As1 Ga1 In1 P1 (space group Pmm2, orthorhombic), substitutional Sn impurity at the In site, Sn doping level: 25%; DFT-PBE; lattice constant a: 4.146 Å; lattice constant b: 4.160 Å; lattice constant c: 5.917 Å; mean distance from the doped site to its 4 nearest neighbours: 2.649 Å; change in volume per atom: 2.010 %
Se1 Sn2 Te1 (11$\bar{2}$0) surface (space group R$\bar{3}$m, rhombohedral), 8.7 Å thick layer; DFT-r2SCAN; electron affinity: 3.9 eV
alpha-quartz silicon(IV) oxide (0001) surface, 9.1 Å thick layer; DFT-r2SCAN; ionization potential: 8.7 eV [experimental value: SiO2 (amorphous): ionisation energy 9.4 eV]
rutile GeO2 (space group P42/mnm), (110) surface, 12.5 Å film; DFT-PBEsol; surface energy: 1.0 J/m2
As1 Cu1 S1, (001)-oriented film, approx. thickness 11 Å, Ag instead of the outermost As; DFT-PBEsol; mean distance to the nearest neighbour: 2.240 Å; height between the outermost atoms: 8.651 Å; distance from a replaced site to the nearest atom of the rest of the film: 2.373 Å
Cd1 S4 Zn3 (space group P$\bar{4}$3m, cubic), neutral Zn antisite on the Cd site, relative to the pure elements, supercell of 32 atoms; PET-OMAD-S (machine-learned potential); formation energy: -0.5 eV
columbium (Nb) (space group Im$\bar{3}$m, cubic), W at a substitutional site, 1 out of 32; DFT-r2SCAN (remark: doubtful); density of states within about 0.4 eV of the Fermi level: 1.301 states/eV per atom
Ag1 Au7 (space group Fm$\bar{3}$m, cubic), neutral vacancy on the Au sublattice (next to 2 Ag and 10 Au), supercell size: 32 atoms; r2SCAN+D3(BJ); density of states within about 0.4 eV of the Fermi level: 0.257 states/eV per atom
Mg5Zn2O7 (space group C2/m); DFT-r2SCAN; lattice constant a: 9.459 Å; lattice constant b: 4.220 Å; lattice constant c: 6.670 Å
C3 Mo3 N3 Ta2 W1 (space group P31m, trigonal); DFT-r2SCAN; density: 12.18 g/cm³; mean distance to the nearest neighbour: 2.172 Å; lattice constant a: 5.083 Å; lattice constant c: 5.553 Å; mean distance from Mo to its 6 nearest neighbours: 2.175 Å
Pd1 S1 Se1 (space group Pca2$_1$, orthorhombic), neutral vacancy on the S sublattice, relative to the pure elements, supercell of 24 atoms; rev-vdW-DF2; formation energy: 1.8 eV
Co1 Ge1 Pt1 Si1 (space group P2$_1$, monoclinic); DFT-PBEsol; formation energy: -0.4 eV/atom
Al2 As1 Sb1 (space group P$\bar{4}$m2, tetragonal), substitutional Hg impurity at the Al site, Hg doping level: 12.5%; DFT-PBEsol; lattice constant a: 4.191 Å; lattice constant c: 6.020 Å; mean distance from the doped site to its 4 nearest neighbours: 2.678 Å; change in volume per atom: 1.633 %
Co3 Fe3 Mn2 (space group R$\bar{3}$m, rhombohedral); DFT-r2SCAN (remark: doubtful: it includes the strain energy of another functional's geometry); formation energy: 0.0 eV/atom
As2 Ga4 P1 Sb1 (0 1 0) surface (space group Cm, monoclinic), 10.3 Å thick layer; DFT-PBE; ionization potential: 4.9 eV
Si2 Ti1 Zr1, (100)-oriented film, approximately 7 Å thick, indexed in the unit cell of the ordered structure; DFT-PBEsol; work function: 3.8 eV
In1 Na1 Pb1 Pt1 (1 1 0) surface (space group F$\bar{4}$3m, cubic), 7.3 Å thick layer; DFT-PBEsol; density of states within about 0.2 eV of the Fermi level: 0.495 states/eV per atom
Al1 In1 Te2 (space group P$\bar{6}$m2, hexagonal); GW (G0W0 from PBE); calculated band gap: 1.0 eV
Al1 Ga2 N3 (space group P3m1, trigonal), substitutional Sn impurity at the Al site (site 2 of 2), Sn doping level: 25%; DFT-PBE; lattice constant a: 3.213 Å; lattice constant c: 15.93 Å; mean distance from the doped site to its 4 nearest neighbours: 2.205 Å; change in volume per atom: 4.231 %
In4 N3 P1 (space group P$\bar{4}$3m, cubic); DFT-PBEsol; density: 6.245 g/cm³; mean distance to the nearest neighbour: 2.233 Å; lattice constant a: 5.211 Å; mean distance from P to its 4 nearest neighbours: 2.430 Å; mean distance from N to its 4 nearest neighbours: 2.205 Å
RbKAl2F8 (space group Cmmm); DFT-PBEsol; density: 3.402 g/cm³; mean distance to the nearest neighbour: 1.978 Å; lattice constant a: 7.191 Å; lattice constant b: 7.191 Å; lattice constant c: 6.240 Å; mean distance from K to its 8 nearest neighbours: 2.876 Å
CdPbSSe (space group R3m), (11-20) surface, 4.1 Å film; DFT-PBEsol; mean distance to the nearest neighbour: 2.571 Å; distance between the film's outermost nuclei: 2.264 Å; shortest distance between two atoms: 2.507 Å
Cd1 O4 Zn3 (space group Amm2, orthorhombic); HSEsol; calculated widest gap near the Fermi level: 1.821 eV; calculated gap between filled and empty levels: 1.821 eV [experimental value: Cd1 O4 Zn3 (alloy, P63mc): band gap 2.46 eV (film, near-band-edge luminescence)]
B4 Ga1 P5 (space group Cm, monoclinic), neutral vacancy on the P sublattice (site 1 of 5), supercell size: 30 atoms; PBE+D3(BJ); largest spin moment on one atom: 0.532 μB